Simulation summary

HSEsol predicts that orthorhombic CsLaHfO₄ (Pnma) has a volume per atom of 16.1 Å³/atom.
r²SCAN predicts that cubic NaLiPtBi (F-43m) has a volume per atom of 18.9 Å³/atom.
r2SCAN+rVV10 gives rhombohedral LaOF (R-3m) a volume per atom of 15.8 Å³/atom. Experimentally, it has a volume of 15.96 Å³/atom (diffraction).
HSE predicts that tetragonal Na₂SrAsH (P4/mbm) has a volume per atom of 21.7 Å³/atom.